DFT results

formula & space group & system & method & remark & result & experiment \\
\hline
Ta3Sb2 & R-3m & - & r2SCAN+rVV10 & - & average volume per atom 21.1 A^3/atom & - \\
MgHg3S2Se2 & Cm & - & PET-OMAD-S (machine-learned potential) & - & wavenumber of the lowest-lying optical phonon at the Brillouin zone centre (negative if imaginary) 19.06 cm⁻¹ & - \\
FePtNi2 & Pmm2 & - & EAM (force field) & - & average volume per atom 11.7 A^3/atom & - \\
hexagonal cadmium telluride & P63mc & +1.6% biaxial strain in the (0001) plane & Stillinger-Weber (force field) & without LO-TO splitting & highest optical phonon frequency at Γ 167 cm⁻¹ & unstrained CdTe (F-43m): highest zone-centre phonon = 141 cm⁻¹ (Raman scattering) \\
WAs2 & P6222 & - & DFT-LDA & - & electronic density of states near the Fermi level (within about 0.2 eV) 0.507 states/eV per atom & - \\
Ga2S2Te & I41md & - & HSE06@PBE & - & calculated smallest direct gap 3.027 eV & - \\
AlB2-type yttrium diboride & P6/mmm & +0.8% biaxial strain in the (0001) plane & GGA-PBEsol & - & wavenumber of the lowest-lying optical phonon at the Brillouin zone centre (negative if imaginary) 355.4 cm⁻¹ & - \\
ordered InSb0.25P0.75 & P-43m & +0.8% biaxial strain in the (001) plane & GFN1-xTB (tight binding) & - & average volume per atom 28.4 A^3/atom & - \\
Ta2Ni2Ga & P4/mbm & - & GGA-PBE & - & maximum atom-resolved spin moment 0.000 Bohr magnetons & - \\
Pd3Co7 & P3m1 & +1% uniaxial strain along [1-100] & PET-OMat-S (machine-learned potential) & - & average volume per atom 12.4 A^3/atom & - \\
TiMg4SiO8 & F-43m & - & SCAN & - & directional harmonic mean hole mass ⟨1/mh*⟩⁻¹ 2.181 m₀ & - \\
paraelectric antimony sulfoiodide & - & - & r2SCAN+D3(BJ) & - & lattice parameter a 8.644 angstrom; cell length b 4.080 angstrom; c-axis length 10.25 angstrom; crystal density 5.159 g/cm^3; ⟨dNN⟩ 2.687 angstrom; shortest bond length from S to its first coordination sphere 2.478 angstrom & a = 8.533, b = 4.104, c = 10.142 Å (powder, 300 K, synchrotron XRD, on the paper's own axes), density = 5.33 g/cm³ (308 K, X-ray) \\
CoFe6Mn & I4/mmm & - & GGA-PBE & - & net spin moment 2.11 Bohr magnetons per atom & - \\
w-boron arsenide & - & - & GFN1-xTB (tight binding) & - & elastic stiffness coefficient c44 108.7 GPa & - \\
BiLi2AsF12 & P-1 & +1.6% biaxial strain in the (001) plane, other dimensions held & B3LYP & - & calculated bandgap energy 4.96 eV & - \\
V2Ta5C6Si & R3m & - & SCAN & doubtful: it includes the strain energy of another functional's geometry & formation energy from the elements -0.53 eV atom⁻¹ & - \\
B2 ruthenium aluminide & Pm-3m & - & SevenNet-0 (machine-learned potential) & without LO-TO splitting & highest optical phonon frequency at Γ 196 cm⁻¹ & - \\
Na3OCl & Pm-3m & -1% biaxial strain in the (111) plane & GW (G₀W₀@PBEsol) & - & calculated smallest direct gap 4.171 eV & - \\
cubic SrTiO3 & Pm-3m & +1.2% uniaxial strain along [111] & TPSS & - & calculated bandgap energy 2.06 eV & unstrained SrTiO3 (cubic perovskite, Pm-3m): band gap = 3.25 eV \\
MgCd2ZnS4 & Cm & - & vdW-DF-C09 & - & calculated bandgap energy 1.72 eV & - \\
Ni8GeSi7 & Cm & -0.8% biaxial strain in the (001) plane & PET-OMAD-S (machine-learned potential) & - & average volume per atom 11.9 A^3/atom & - \\
Li2FeTe2 & P-4m2 & - & PET-OMat-S (machine-learned potential) & not the ground state; without LO-TO splitting & highest optical phonon frequency at Γ 340 cm⁻¹ & - \\
Na3SbO3 & I-43m & - & GGA-PBEsol & - & average volume per atom 15.2 A^3/atom & - \\
zinc-blende CdSe & F-43m & - & r2SCAN+D4 & - & B0 54 GPa & CdSe (P63mc): bulk modulus = 53 GPa \\
Ca3CTe & Pm-3m & -0.75% uniaxial strain along [001] & GGA-PBEsol & - & average volume per atom 24.3 A^3/atom & - \\
wurtzite cadmium sulfide & P63mc & +3% uniaxial strain along [11-20] & AM05 & - & wavenumber of the lowest-lying optical phonon at the Brillouin zone centre (negative if imaginary) 44.26 cm⁻¹ & - \\
ordered Sn0.5Si0.5O2 & C2221 & - & GGA-PBE & - & lattice parameter a 7.432 angstrom; cell length b 7.442 angstrom; c-axis length 7.571 angstrom; crystal density 3.344 g/cm^3; ⟨dNN⟩ 1.693 angstrom; shortest bond length from Si to its first coordination sphere 1.640 angstrom & - \\
Fe2PBr & R3m & - & SevenNet-l3i5 (machine-learned potential) & - & elastic stiffness coefficient c44 21.02 GPa; Poisson's ratio (Voigt–Reuss–Hill average) 0.340; longitudinal sound velocity vl (polycrystalline) 4.100 km/s; polycrystalline transverse sound velocity 2.018 km/s; Debye temperature from elastic constants 262.4 K & - \\
In16Pt3Rh4Eu2 & Cmmm & - & PBE+U & - & formation energy from the elements -0.40 eV atom⁻¹ & - \\
pyrophanite (MnTiO3) & R-3 & +3.38% shear strain between [1-100] and [11-20] & GGA-PBE & - & maximum atom-resolved spin moment 4.305 Bohr magnetons; strain energy per atom 2.791 meV per atom; shear stress σs 2.412 GPa & unstrained MnTiO3 (R-3): ordered moment = 4.55 μB (powder, for Mn, 4.2 K, neutron diffraction) \\
TiSi2N4 & I-42d & - & GFN1-xTB (tight binding) & - & calculated smallest direct gap 1.087 eV & - \\
ordered Ge0.25Si0.75O2 & C2/m & -1.6% biaxial strain in the (001) plane & HSE06@PBE & - & calculated smallest direct gap 6.275 eV & - \\